Computed values

* tetragonal Cu₃AlSe₄ in No. 121: r2SCAN meta-GGA volume 21.0 Å³ per atom
* rhombohedral HgGa₄As₄S in No. 160: r²SCAN+rVV10 volume 23.0 Å³ per atom
* orthorhombic SrCaSi in No. 62: r2SCAN meta-GGA volume 30.2 Å³ per atom [lab value: volume = 30.63 Å³/atom (diffraction)]
* Ra3Cr2Se6 in R-3c: r2SCAN meta-GGA volume 28.6 Å³ per atom
* cubic Y₂Mn₂O₇ in No. 227: r²SCAN+U volume 11.1 Å³ per atom [lab value: volume = 11.03 Å³/atom (diffraction)]
* triclinic Ba₂Zn₇F₁₈ in No. 2: r2SCAN meta-GGA volume 12.6 Å³ per atom [lab value: volume = 12.68 Å³/atom (diffraction)]
* Zr4GeTe3 in Pm-3m: r2SCAN meta-GGA volume 24.0 Å³ per atom
* Cu2ZrSeS2 in C2/m: r2SCAN meta-GGA volume 20.2 Å³ per atom
* tetragonal BaCo₂Ge₂ in No. 139: r2SCAN meta-GGA volume 20.2 Å³ per atom
* hexagonal cadmium diphosphide (CdP₂) in No. 194, non-spin-polarized: optB86b-vdW volume 21.4 Å³ per atom [lab value: CdP2 (Pna21): volume = 23.07 Å³/atom (diffraction)]
* 4H-lead iodide: optB86b-vdW volume 42.3 Å³ per atom [lab value: volume = 41.84 Å³/atom (diffraction)]
* rhombohedral Dy₃Mg₈ in No. 166: r²SCAN+rVV10 volume 24.5 Å³ per atom